Benchmark for C14H6Dy2K2O18 (P-1)

Volume: calculated: r2SCAN+rVV10 11.36 Å³/atom | experiment: 11.81 Å³/atom (293 K, diffraction)